orthorhombic NbWMo2 (Cmm2), +3% uniaxial strain along [100]; DFT-PBE; cell volume per atom 16.6 Å3/atom
cubic HfSiO4 (F-43m); PBE+D3(BJ); cell volume per atom 23.3 Å3/atom [observed: HfSiO4 (I41/amd): volume 10.73 Å³/atom (diffraction)]